SevenNet-l3i5 (machine-learned potential) predicts that Ga2Al2GeO8 in Cm (remark: without LO-TO splitting) has a highest zone-center phonon of 811 cm⁻¹.

PET-MAD-S 1.6 (machine-learned potential) gives Li2InAlSe4 in I-4 (remark: without LO-TO splitting) a highest zone-center phonon of 361 cm⁻¹.

PET-MAD-S 1.6+D3(BJ) (machine-learned potential) predicts that Ag2CaH2Cl2 in P4/mmm (remark: without LO-TO splitting) has a highest zone-center phonon of 1730 cm⁻¹.

MACE-MPA-0 (machine-learned potential) gives PdTe2 in Pa-3 (at a pressure of 4 GPa) (remark: without LO-TO splitting) a highest zone-center phonon of 163 cm⁻¹.

SevenNet-l3i5 (machine-learned potential) gives CSi2O6 in C2 (remark: without LO-TO splitting) a highest zone-center phonon of 1149 cm⁻¹.

PET-OMat-S (machine-learned potential) predicts that TiFePd in Imma (remark: without LO-TO splitting) has a highest zone-center phonon of 358 cm⁻¹.

SevenNet-0 (machine-learned potential) predicts that PbSi3 in R3m (in the unit cell of SnSi3) (remark: without LO-TO splitting) has a highest zone-center phonon of 479 cm⁻¹.

PBE+D3(BJ) predicts that CdHgI4 in P-4m2 (-2.25% biaxial strain in (001), no Poisson relaxation) (remark: without LO-TO splitting) has a highest zone-center phonon of 168 cm⁻¹.

PET-OMAD-S (machine-learned potential) gives hcp Fe in P6_3/mmc (+1.5% [11-20] uniaxial strain) (remark: without LO-TO splitting) a highest zone-center phonon of 301 cm⁻¹.

PBE gives TaSiAs in P4/nmm (remark: without LO-TO splitting) a highest zone-center phonon of 408 cm⁻¹. Measurements on TaSiAs (P4/nmm) find a highest zone-centre phonon of 420 cm⁻¹ (nanostructure, Raman).

PBEsol+U predicts that B2 MgSc (remark: without LO-TO splitting) has a highest zone-center phonon of 266 cm⁻¹.

PBEsol gives γ-Si3N4 (remark: without LO-TO splitting) a highest zone-center phonon of 953 cm⁻¹. Measurements on Si3N4 (P63/m) find a highest zone-centre phonon of 1047 cm⁻¹ (Raman).

PET-OMat-S (machine-learned potential) gives Fe3Pt2Mn3 in P-4m2 (remark: not the ground state; without LO-TO splitting) a highest zone-center phonon of 242 cm⁻¹.

SevenNet-l3i5 (machine-learned potential) predicts that TeMoO6 in P4mm (remark: without LO-TO splitting) has a highest zone-center phonon of 834 cm⁻¹.

r2SCAN predicts that Pb2HfZrO6 in Fm-3m (remark: without LO-TO splitting) has a highest zone-center phonon of 849 cm⁻¹.

rigid-ion Morse (force field) predicts that TiSiO4 in C2 (remark: without LO-TO splitting) has a highest zone-center phonon of 1065 cm⁻¹.

PBE predicts that D022 TaAl3 in I4/mmm (remark: without LO-TO splitting) has a highest zone-center phonon of 349 cm⁻¹.

PBE+D3(BJ) predicts that In2SeS in P-6m2 (under biaxial strain of +2% in the (0001) plane) (remark: without LO-TO splitting) has a highest zone-center phonon of 262 cm⁻¹.

PBEsol gives Ba2PbTi3O9 in P-3m1 (remark: without LO-TO splitting) a highest zone-center phonon of 749 cm⁻¹.

PBEsol predicts that CaF2-type CoSi2 (-0.5% [111] uniaxial strain) (remark: without LO-TO splitting) has a highest zone-center phonon of 349 cm⁻¹.

PBE predicts that MoAg in Cmmm (under biaxial strain of +2% in the (100) plane) (remark: without LO-TO splitting) has a highest zone-center phonon of 191 cm⁻¹.

PET-MAD-S 1.6 (machine-learned potential) gives Sn3P4 in P6_3/m (remark: without LO-TO splitting) a highest zone-center phonon of 381 cm⁻¹.

LDA predicts that PbSeO3 in P21/m (remark: without LO-TO splitting) has a highest zone-center phonon of 755 cm⁻¹.

PBE gives SnSi7 in P-43m (under biaxial strain of -1% in the (001) plane) (remark: without LO-TO splitting) a highest zone-center phonon of 477 cm⁻¹.

SevenNet-0 (machine-learned potential) gives KLaZr2O6 in Pmm2 (remark: without LO-TO splitting) a highest zone-center phonon of 728 cm⁻¹.

PBE+D3(BJ) predicts that Ag2HgGe in F-43m (remark: without LO-TO splitting) has a highest zone-center phonon of 115 cm⁻¹.

PBE predicts that rhombohedral BaTiO3 in R3m (under biaxial strain of -2.4% in the (0001) plane) (remark: without LO-TO splitting) has a highest zone-center phonon of 547 cm⁻¹. Experimentally, unstrained BaTiO3 (R3m) has a highest zone-centre phonon of 522 cm⁻¹ (single crystal, Raman scattering).

rigid-ion Morse (force field) gives ZrGeO4 in P-4m2 (remark: without LO-TO splitting) a highest zone-center phonon of 1000 cm⁻¹. In the lab, ZrGeO4 (I41/a) shows a highest zone-centre phonon of 802 cm⁻¹ (powder, Raman spectroscopy).

GFN1-xTB (tight binding) gives anatase (TiO2) (+2% biaxial strain in (001), no Poisson relaxation) (remark: without LO-TO splitting) a highest zone-center phonon of 485 cm⁻¹. In the lab, unstrained TiO2 (anatase, I41/amd) shows a highest zone-centre phonon of 639 cm⁻¹ (powder, Raman).

PBE gives rock-salt ScAs in Fm-3m (remark: without LO-TO splitting) a highest zone-center phonon of 232 cm⁻¹.

PBE predicts that YInN2 in R-3m (remark: without LO-TO splitting) has a highest zone-center phonon of 528 cm⁻¹.

PBEsol gives a 2D sheet of GaSe (biaxial strain ε_∥ = -0.8%) (remark: without LO-TO splitting) a highest zone-center phonon of 316 cm⁻¹.